Simulation summary

Crystal & Symmetry & System & Theory & Remark & Result & lab value \\
\hline
V₂MnK₂O₇ & C2/c & - & r2SCAN+rVV10 & - & mean atomic volume 14.2 A^3/atom & - \\
BiTaNb2S6 & P6322 & - & HSE & - & calculated smallest valence-to-conduction band separation at the same k-point 0.34 eV; mass density 6.23 g/cm³; ΔE vs. competing phases -10 meV per atom & - \\
cubic Sc2O3 & Ia-3 & - & r²SCAN & - & shear modulus G 87 GPa; elastic modulus 225 GPa & shear modulus = 90.52 GPa (sonic resonance), Young's modulus = 229 GPa (powder, sonic resonance) \\
LaNiGa2 & C2/m & - & r²SCAN & - & ΔEf -0.67 eV atom⁻¹ & - \\
MgSnSbAs & I212121 & - & r²SCAN & - & K0 46 GPa & - \\
TeSeO₄(011) surface & Pbam & - & r2SCAN+rVV10 & - & γ_surf 0.56 J/m2 & - \\
Sc₆O₅(201̄) surface & C2/m & - & r²SCAN & - & γ_surf 1.34 J/m2 & - \\
lead metatantalate & Pnma & - & r²SCAN & - & ΔEf -2.77 eV atom⁻¹ & - \\
Mg4VO5 & R-3m & temperature: 300 & r2SCAN+U & without scattering by spins & maximum directional κL at 300 K from the r2SCAN+U phonon Boltzmann transport equation 30.52 W/mK; orientation-averaged κph at 300 K with all elements monoisotopic (Boltzmann transport, r2SCAN with a Hubbard U correction) 28.77 W/mK; BTE-calculated LTC along the a axis at 300 K using r2SCAN+U 30.52 W/mK; lattice contribution to the thermal conductivity along b at 300 K (Peierls–Boltzmann equation, r2SCAN with a Hubbard U correction) 30.52 W/mK; c-axis lattice thermal conductivity at 300 K from the Boltzmann transport equation with r2SCAN+U 17.84 W/mK & - \\
Sc₄CO₃ & R3̄m & - & r²SCAN & - & energy width of the hyperbolic regime 0.10 eV; CIELAB chroma 32; CIELAB L* 66; colour coordinate a* 13; b* 30; minimum plasma energy over polarizations 3.60 eV & - \\
L12 Rh₃V & - & - & r²SCAN & - & ΔEf -0.41 eV atom⁻¹ & - \\
NbTiCrO₆ & P3 & - & r²SCAN & - & maximum local moment m_max 2.33 μB; saturation magnetization 0.00 T; lowest energy among non-FM spin configurations, referenced to FM -3 meV per magnetic atom & - \\